{"compound": "As4 In5 P1", "space_group": "R3m", "method": "GFN1-xTB (tight binding)", "remark": "without LO-TO splitting", "ω_max(Γ) [cm^-1]": 336}
{"compound": "S1 Se1 Zn2", "space_group": "P3m1", "method": "MACE-MPA-0 (machine-learned potential)", "remark": "without LO-TO splitting", "ω_max(Γ) [cm^-1]": 276}
{"compound": "zincblende SiGe", "space_group": "F-43m", "method": "RPBE", "remark": "without LO-TO splitting", "ω_max(Γ) [cm^-1]": 395, "expt.": "Si0.5Ge0.5 (diamond-type random alloy, Fd-3m): highest zone-centre phonon = 490 cm⁻¹ (film, 300 K, Raman scattering)"}
{"compound": "Cr3PO7", "space_group": "R3m", "method": "PET-OMat-S (machine-learned potential)", "remark": "without LO-TO splitting", "ω_max(Γ) [cm^-1]": 1047}
{"compound": "Ge1 Si1 Sn2", "space_group": "P3m1", "system": "pressure: 3 GPa", "method": "PET-OMat-S (machine-learned potential)", "remark": "without LO-TO splitting", "ω_max(Γ) [cm^-1]": 341}
{"compound": "Al2 La3 O9 Ru1", "space_group": "P4/mmm", "method": "MACE-MPA-0 (machine-learned potential)", "remark": "without LO-TO splitting", "ω_max(Γ) [cm^-1]": 756}
{"compound": "Hf1 O6 Pb2 Ti1", "space_group": "P4mm", "method": "GGA-PBE", "remark": "without LO-TO splitting", "ω_max(Γ) [cm^-1]": 747}
{"compound": "S8 Sn1 Ti1 Zr2", "space_group": "P2/m", "method": "LDA", "remark": "without LO-TO splitting", "ω_max(Γ) [cm^-1]": 363}
{"compound": "wurtzite ZnSe", "space_group": "P63mc", "method": "revPBE+D3(BJ)", "remark": "without LO-TO splitting", "ω_max(Γ) [cm^-1]": 231, "expt.": "ZnSe (zinc blende, F-43m): highest zone-centre phonon = 205 cm⁻¹ (powder, 300 K, Raman scattering)"}
{"compound": "Bi1 In1 Se3", "system": "atomically thin sheet, strained +1.6% along both in-plane axes", "method": "GGA-PBE", "remark": "without LO-TO splitting", "ω_max(Γ) [cm^-1]": 181}
{"compound": "O4 Ta1 Y1", "space_group": "P-4m2", "method": "SevenNet-l3i5+D3(BJ) (machine-learned potential)", "remark": "without LO-TO splitting", "ω_max(Γ) [cm^-1]": 672, "expt.": "O4 Ta1 Y1 (C2/c): highest zone-centre phonon = 825 cm⁻¹ (powder, Raman at room temperature)"}
{"compound": "Al3 As2 Sb1", "space_group": "I-4m2", "system": "+2% biaxial strain in (001), no Poisson relaxation", "method": "r²SCAN", "remark": "without LO-TO splitting", "ω_max(Γ) [cm^-1]": 358}
{"compound": "Cd2 Mg1 O6 Zn3", "space_group": "Cm", "method": "MACE-MPA-0+D3(BJ) (machine-learned potential)", "remark": "without LO-TO splitting", "ω_max(Γ) [cm^-1]": 535}
{"compound": "Al1 Ga1 In2 O6", "space_group": "P-6m2", "system": "(0001) in-plane biaxial strain of -1%", "method": "r²SCAN", "remark": "without LO-TO splitting", "ω_max(Γ) [cm^-1]": 733}
{"compound": "C1 In1 S1 Sc1", "space_group": "P3m1", "method": "r2SCAN+rVV10", "remark": "without LO-TO splitting", "ω_max(Γ) [cm^-1]": 629}
{"compound": "Pb2GeSn", "space_group": "P3m1", "method": "PET-OMat-S (machine-learned potential)", "remark": "without LO-TO splitting", "ω_max(Γ) [cm^-1]": 216}
{"compound": "Ag2In2IClBr2", "space_group": "P4mm", "method": "r²SCAN", "remark": "without LO-TO splitting", "ω_max(Γ) [cm^-1]": 165}
{"compound": "Nb1 O4 V1", "space_group": "Pmma", "method": "MACE-MPA-0 (machine-learned potential)", "remark": "without LO-TO splitting", "ω_max(Γ) [cm^-1]": 638}
{"compound": "4H-SiC", "space_group": "P63mc", "system": "pressure: 6 GPa", "method": "GGA-PBEsol", "remark": "without LO-TO splitting", "ω_max(Γ) [cm^-1]": 936, "expt.": "SiC (3C (zinc blende), F-43m) at ambient pressure: highest zone-centre phonon = 797.5 cm⁻¹ (292 K, FTIR reflectance)"}
{"compound": "PbSnO3", "space_group": "Amm2", "method": "CHGNet 0.3.0 (machine-learned potential)", "remark": "without LO-TO splitting", "ω_max(Γ) [cm^-1]": 542}
{"compound": "Lu1 Rb1 Se2", "space_group": "R-3m", "system": "-1.5% uniaxial deformation along [0001]", "method": "SevenNet-0+D3(BJ) (machine-learned potential)", "remark": "without LO-TO splitting", "ω_max(Γ) [cm^-1]": 167}
{"compound": "wurtzite CdSe", "method": "GGA-PBEsol", "remark": "without LO-TO splitting", "ω_max(Γ) [cm^-1]": 186}
{"compound": "Al1 In1 Te3", "space_group": "P63/mmc", "method": "PET-OMAD-S (machine-learned potential)", "remark": "without LO-TO splitting", "ω_max(Γ) [cm^-1]": 314}
{"compound": "Cd1 Pb1 Se2", "space_group": "P3m1", "method": "GGA-PBE", "remark": "without LO-TO splitting", "ω_max(Γ) [cm^-1]": 168}
{"compound": "GaSe", "space_group": "C2/m", "method": "rev-vdW-DF2", "remark": "without LO-TO splitting", "ω_max(Γ) [cm^-1]": 290, "expt.": "GaSe (ε, P-6m2): highest zone-centre phonon = 308.6 cm⁻¹ (298 K, A1' mode, Raman)"}
{"compound": "wurtzite GaP", "space_group": "P63mc", "system": "+1.2% uniaxial deformation along [11-20]", "method": "GGA-PBE", "remark": "without LO-TO splitting", "ω_max(Γ) [cm^-1]": 353, "expt.": "unstrained GaP (F-43m): highest zone-centre phonon = 364.8 cm⁻¹ (far-infrared ellipsometry)"}
{"compound": "Ag1 Co2 Cu2", "space_group": "R3m", "method": "PET-OMat-S (machine-learned potential)", "remark": "without LO-TO splitting", "ω_max(Γ) [cm^-1]": 256}
{"compound": "willemite-II Si3N4", "system": "-2% uniaxial deformation along [111]", "method": "PET-OMAD-S (machine-learned potential)", "remark": "without LO-TO splitting", "ω_max(Γ) [cm^-1]": 932, "expt.": "unstrained Si3N4 (beta, P63/m): highest zone-centre phonon = 1045 cm⁻¹ (ceramic, 300 K, micro-Raman)"}
{"compound": "Ba2 O6 Ti1 Zr1", "space_group": "P4mm", "method": "GGA-PBEsol", "remark": "without LO-TO splitting", "ω_max(Γ) [cm^-1]": 747}
{"compound": "Al1 As1 Ga1 Sb1", "space_group": "R3m", "system": "-1% uniaxial deformation along [0001]", "method": "GGA-PBEsol", "remark": "without LO-TO splitting", "ω_max(Γ) [cm^-1]": 324}
{"compound": "TlCaCl3", "space_group": "Pm-3m", "system": "on the lattice of CsCaCl3", "method": "LDA", "remark": "without LO-TO splitting", "ω_max(Γ) [cm^-1]": 306}
{"compound": "O4 Si1 Sn1", "space_group": "Cmmm", "system": "(001) in-plane biaxial strain of +1%", "method": "GGA-PBEsol", "remark": "without LO-TO splitting", "ω_max(Γ) [cm^-1]": 807}